Simulation summary

PBE+rVV10L gives neutral V_P (site 2 of 6) in triclinic ruthenium tetraphosphide (30-atom cell) (remark: doubtful: the moment doesn't fit the electron count, so bands are partly filled on this k-mesh) a total spin moment per cell of 0.692 Bohr magnetons and a maximum site-projected spin moment of 0.097 Bohr magnetons.
DFT (LDA) gives a 2D slab of monoclinic AuAsP2Se7 (C2) (2 layers) (remark: doubtful: the gap is so narrow that the bands may be crossed or inverted) a calculated minimum direct band gap of 0.226 eV.
PBE+D3 gives rhombohedral Bi3Se4 (R-3m) a formation energy of -0.33 eV/atom. When it is measured, the formation enthalpy is -204.5 kJ/mol (powder, 298 K, EMF of concentration cells).
DFT (r2SCAN) predicts that the (11-20) surface plane of trigonal InGa3As2Sb2 (P3m1) (6.4 Å film) has an ionization potential (IP) of 5.17 eV.